Formula, Symmetry, System, Functional, Remark, Result, measured
Zn3SeTe2, I-4m2, -, Stillinger-Weber (force field), -, elastic constant C44 31.36 GPa; Voigt-Reuss-Hill Poisson ratio ν_VRH 0.320; polycrystalline P-wave velocity 4.310 km/s; vt (polycrystal) 2.216 km/s; Debye temperature (elastic) 247.9 K, -
Nb3Ta3PtAl, R3, -, SCAN, doubtful: it includes the strain energy of another functional's geometry, ΔHf -0.4 eV atom⁻¹, -
Sc5AlN6, P-6m2, -, rSCAN, doubtful: it includes the strain energy of another functional's geometry, ΔHf -1.9 eV atom⁻¹, -
CdZnSe2, "R3m, No. 160", -, AM05, -, atomic volume 26 Å3/atom, -
Sc2InAlN4, "R-3m, No. 166", ordered R-3m structure with 40% unlike-atom pairs, GGA-PBEsol, -, lattice constant a 3.145 Å; c-axis length 30.36 Å; density 5.512 g/cm³; average distance from each atom to its closest neighbor 2.190 Å, -
Si2GeN4, "P1, No. 1", uniaxial [010] strain of +0.5%, GGA-PBEsol, -, E_strain 0.240 meV atom⁻¹; uniaxial tensile stress (negative in compression) 1.425 GPa, -
Cu7Co, "Pmmm, No. 47", constrained to the Fe7Co lattice, vdW-DF-C09, -, total magnetic moment per atom 0.2 μ_B/atom, -
MgBi2CrO6, "R3, No. 146", -, PBE+U, -, total magnetic moment per atom 0.2 μ_B/atom, -
CaFeOS, "Cmc21, No. 36", -, HSE, -, maximum local spin moment 3.444 Bohr magnetons, -
SnC7, "Pmm2, No. 25", under 2 GPa, GGA-PBEsol, -, D(E) averaged from about 0.2 eV below to about 0.2 eV above EF 0.102 states/eV per atom, -
BaPtF6, R-3, -, GGA-PBE, -, density 5.070 g/cm³; average distance from each atom to its closest neighbor 2.046 Å; lattice constant a 5.651 Å; c-axis length 15.86 Å; average distance from the Pt site to its 6 nearest neighbors 1.959 Å, -
Li2AgBi, "Pm-3m, No. 221", -, DFT-LDA, -, atomic volume 18 Å3/atom, Li2AgBi (F-43m): volume = 19.10 Å³/atom (diffraction)